{"compound": "BiSbS2I2", "space_group": "Pmc21", "method": "PBE+D3(BJ)", "cell length a [Å]": 4.105, "lattice constant b [Å]": 10.15, "lattice constant c [Å]": 8.449, "theoretical density [g/cm³]": 6.120, "mean nearest-neighbour distance [Å]": 2.766, "average distance from Sb to its 3 nearest neighbors [Å]": 2.631}
{"compound": "A15 Nb3Ga", "system": "neutral Ga vacancy, 32-atom supercell", "method": "r2SCAN", "average outward displacement of the defect's nearest neighbors [Å]": 0.009, "largest atomic shift in the host crystal [Å]": 0.022}
{"compound": "W3MoS8", "space_group": "P-6m2", "system": "neutral H interstitial, 48-atom cell, from the pure elements", "method": "PBE+rVV10L", "remark": "doubtful: it includes the strain energy of another functional's geometry", "defect formation enthalpy ΔHf [eV]": 1.73}
{"compound": "ordered AlP0.5As0.5 (11-20)", "space_group": "P3m1", "system": "film thickness 7.9 Å", "method": "HSE06@PBE", "computed smallest direct gap [eV]": 2.456}
{"compound": "ordered BiSbSe0.25S0.75Te2", "system": "freestanding sheet", "method": "HSEsol", "remark": "doubtful", "E_vac − E_VBM [eV]": 5.21}
{"compound": "ordered Zn0.25Cd0.75Se", "space_group": "P-43m", "system": "neutral Se vacancy, 32-atom supercell, elemental reference states", "method": "r2SCAN+rVV10+SOC", "remark": "doubtful: it includes the strain energy of another functional's geometry", "defect formation enthalpy ΔHf [eV]": 2.99}
{"compound": "TaMo3S6Se2", "space_group": "Pm", "method": "LDA", "remark": "doubtful: it includes the strain energy of another functional's geometry", "enthalpy of formation [eV atom⁻¹]": -1.02}
{"compound": "Ga2AlPAs2", "space_group": "I-4m2", "system": "Zn substituting for Al, 1 in 5", "method": "PBEsol", "substitution energy E_sub [eV]": 1.15}
{"compound": "Ge3SSeTe (010)", "space_group": "Cm", "system": "film thickness 8.0 Å", "method": "PBEsol", "EA [eV]": 4.26}
{"compound": "TiWCS", "space_group": "P-6m2", "method": "PBE", "near-Fermi-level density of states (DOS, window half-width ≈ 0.4 eV) [states/eV per atom]": 0.437}
{"compound": "TiNbCN", "space_group": "P4/mmm", "method": "PET-MAD-S 1.6 (machine-learned potential)", "GH [GPa]": 163.0, "modulus of elasticity (Hill average) [GPa]": 402.5, "second-order elastic constant C11 [GPa]": 451.0, "second-order elastic constant C12 [GPa]": 193.2, "second-order elastic constant C13 [GPa]": 100.1, "second-order elastic constant C33 [GPa]": 586.7, "experiment": "TiNbCN (alloy, Fm-3m): Young's modulus 460 GPa (sound velocity)"}
{"compound": "ordered In0.75Ga0.25Te0.5Se0.5 (100)", "space_group": "C2", "system": "film thickness 4.1 Å", "method": "HSE06", "remark": "doubtful: the cells may differ in a second way, such as a distortion that only some of them made, so their differences needn't come from the stated change", "computed smallest direct gap [eV]": 2.279}